First-principles data

According to optB86b-vdW, rhenium tetraboride in P63/mmc has a volume of 8.1 Å³ per atom.
According to r2SCANh, C12A7 in I-4 has a lattice constant a of 11.979 Å and a lattice constant c of 11.882 Å.
In experiments on Cu2MgSiS4 (Pmn21), the volume is 18.83 Å³/atom (293 K, diffraction). At the BEEF-vdW level, wurtzite-stannite Cu2MgSiS4 shows a volume of 19.4 Å³ per atom.
According to GGA-PBEsol, Bi6Cu3S10I in Pnma has a calculated least direct gap of 0.55 eV.
According to MS2, LiSn2As2 in R-3m has a longitudinal speed of sound of 3.40 km/s, a transverse speed of sound of 1.90 km/s and a Debye temperature of 215 K.
At the r2SCAN meta-GGA level, Cr2GeC MAX phase in P63/mmc shows a formation energy of -0.05 eV per atom.
In experiments on La4FeSb2S10 (Pbcm), a = 15.066, b = 7.59, c = 13.341 Å (293 K, diffraction, on the paper's own axes). At the BLYP level, La4FeSb2S10 in Pbcm shows a lattice constant a of 15.559 Å, a lattice constant b of 7.913 Å and a lattice constant c of 13.520 Å.
When GeO2 (P3121) is measured, the formation enthalpy is -131.7 kcal/mol (quartz type). At the HSEsol level, alpha-quartz germanium dioxide shows a formation energy of -1.74 eV per atom.
According to PBE0, ScSI in Pmmn (on the r2SCAN+rVV10 structure) has a calculated band gap of 3.32 eV.
As measured, CdF2 (Fm-3m) has a volume of 13.03 Å³/atom (diffraction). According to vdW-DF3-opt2, fluorite cadmium fluoride has a volume of 13.2 Å³ per atom.
In the lab, KPb2Cl5 (P21/c) shows a shear modulus of 11.1 GPa (G55, approximate) and a Young's modulus of 29.9 GPa (single crystal, E1, along axis 1, approximate). According to PBE+D3, potassium lead chloride in P21/c (remark: it relaxed far from the starting structure) has an isotropic shear modulus of 12.0 GPa, an isotropic Young's modulus of 31.1 GPa, an isotropic Poisson's ratio of 0.299, an elastic constant C11 of 44.0 GPa, an elastic constant C12 of 20.1 GPa and an elastic constant C13 of 20.8 GPa.
Measurements on VOCl (Pmmn) find an optical gap of 2.1 eV (roughly, at an unstated temperature, by optical absorption, on thin flakes). At the PBE0 level, vanadium(III) oxychloride in Pmmn (on the r2SCAN+U+rVV10 structure) shows a calculated least direct gap of 3.91 eV.
Experimentally, ZrGeO4 (I41/a) has a volume of 10.41 Å³/atom (diffraction). According to BLYP, ZrGeO4 in I41/a has a volume of 11.1 Å³ per atom.
According to OFR2, Heusler Rh2MnGe in Fm-3m has a spin moment of Rh of 0.00 μB and a spin moment of Mn of 3.58 μB.
At the GGA-PBE level, B33 HfPt in Cmcm shows a lattice constant a of 3.399 Å, a lattice constant b of 10.363 Å and a lattice constant c of 4.313 Å.
In the lab, GdN (Fm-3m) shows a saturation moment per atom of 3.5 μB. According to RPBE, GdN in Fm-3m has a magnetic moment of 3.50 μB per atom.
At the r2SCAN+D3 level, Ti2GeC MAX phase in P63/mmc shows a volume of 13.1 Å³ per atom.
In the lab, MnPS3 (C2/m) shows a band gap of 2.94 eV (layered MPS3 structure, 5 K, optical). At the r2SCAN0 level, manganese phosphorus trisulfide in C2/m shows a calculated band gap of 4.25 eV.
According to vdW-DF2, CsInCl3 in I4/m has a lattice constant a of 17.445 Å and a lattice constant c of 11.359 Å.
In experiments on Cs3Cu2I5 (Pnma), a = 10.174, b = 11.653, c = 14.362 Å (diffraction, on the paper's own axes). According to HSE06+D3, Cs3Cu2I5 in Pnma has a lattice constant a of 9.942 Å, a lattice constant b of 11.411 Å and a lattice constant c of 14.043 Å.
At the PBE+D3 level, Mg48Si34O85(OH)62 in Pm (remark: it relaxed far from the starting structure) shows an elastic constant C33 of 177 GPa, an elastic constant C44 of 65.7 GPa and an elastic constant C66 of 17.7 GPa.
When AlBr3 (P21/c) is measured, the volume is 34.16 Å³/atom (293 K, diffraction). At the r2SCAN meta-GGA level, AlBr3 in P21/c shows a volume of 35.4 Å³ per atom.
In the lab, AlH3 (R-3c) shows a formation enthalpy of -2.73 kcal/mol, or -0.0296 eV/atom (hexagonal, 298.15 K, decomposition calorimetry). According to rev-vdW-DF2, alpha-aluminum hydride has a formation energy of -0.06 eV per atom.
In experiments on CoBr2 (P-3m1), the ordered moment is 2.8 μB (hexagonal, for Co, neutron diffraction). According to r2SCAN meta-GGA, CdI2-type cobalt(II) bromide has a spin moment of Co of 2.59 μB.